Simulation summary

Compound & Symmetry & System & Method & Result & measured \\
\hline
intermetallic Na$_8$MgIn$_3$Pb$_4$ & P-6m2, no. 187 & - & GGA-PBE & cell volume per atom 30.3 Å³/atom & - \\
Au & Fm-3m & (110) surface, 7.2 Å film & r2SCAN+SOC & work function Φ 4.96 eV & work function 5.2 eV (fcc, single crystal, (110) face) \\
PbF2 & Fm-3m & (111) surface, 13.8 Å film & GGA-PBE & theoretical minimum direct band gap 4.354 eV & bulk PbF2 (Fm-3m): band gap 5.84 eV (298 K, reflectance) \\
ScAlN$_2$ (scandium aluminum nitride) & R-3m, no. 166 & neutral Al antisite on the Sc site (Al$_{Sc}$), 28-atom supercell, referenced to the pure elements & GGA-PBEsol & ΔE$_f$ 1.49 eV & - \\
Zn2SSe & Pmc21 & - & GGA-PBEsol & cell length a 3.881 Å; length of lattice vector b 6.723 Å; lattice constant c 6.373 Å; theoretical density 4.830 g/cm3; mean distance to the closest neighbouring atom 2.352 Å; shortest interatomic distance 2.322 Å & - \\
TiInO$_3$ (titanium indium oxide) & R3c, no. 161 & - & SevenNet-0 (machine-learned potential) & G$_{Hill}$ 49.49 GPa; Young's modulus E in the Hill approximation 131.4 GPa; largest normal-mode wavenumber at the simulation cell's Brillouin-zone center 521.5 cm-1 & - \\
WMoSSe3 & Cm & sheet, 1 layer & PBE+D3(BJ) & theoretical band gap 1.52 eV & - \\
alpha-quartz SiO$_2$(0001) slab & P3$_2$21, no. 154 & 9.2 Å slab & MACE-MPA-0 (machine-learned potential) & specific surface energy 2.20 J m⁻² & SiO2 (quartz, P3121): mean surface energy 0.78 J/m² (powder) \\
In$_4$GaP$_2$As$_3$(100) slab & Imm2, no. 44 & 8.5 Å slab & GGA-PBE & specific surface energy 0.50 J m⁻² & - \\
CaCl$_2$ (calcium chloride) & R-3m, no. 166 & nanosheet, 2 monolayers & DFT-LDA & valence band maximum below the vacuum level 8.01 eV & - \\
InS (indium sulfide) & P6$_3$/mmc, no. 194 & nanosheet, 3 monolayers & HSE06@PBE & E$_{vac}$ − E$_{CBM}$ 4.51 eV & - \\
β-CdH$_2$O$_2$ & - & nanosheet, layer count 1 & HSE06@PBE & E$_{vac}$ − E$_{CBM}$ 1.82 eV & - \\
wurtzite GaP & P6$_3$mc, no. 186 & - & r2SCAN+D3(BJ) & theoretical band gap 1.81 eV & GaP (P63mc): band gap 2.19 eV (nanostructure, film, 10 K, photoluminescence excitation) \\
ZrWC$_2$ (zirconium tungsten carbide) & P-6m2, no. 187 & (11-20)-oriented surface, 6.2 Å slab & r2SCAN meta-GGA & specific surface energy 3.29 J m⁻² & - \\
HfSe$_2$ (hafnium selenide) & - & P substitutional on Se (P$_{Se}$) in a sheet, doped with 12.5% phosphorus, biaxially strained in-plane by -0.8% & GGA-PBEsol & work function Φ 5.95 eV & - \\
CdCuO$_2$ (cadmium copper oxide) & P3m1, no. 156 & - & PBE+U & density of states within about 0.4 eV of the Fermi energy 0.412 states/eV per atom; DOS spin polarization near E$_F$ -60.90 %; maximum local spin moment 0.658 μ_B & - \\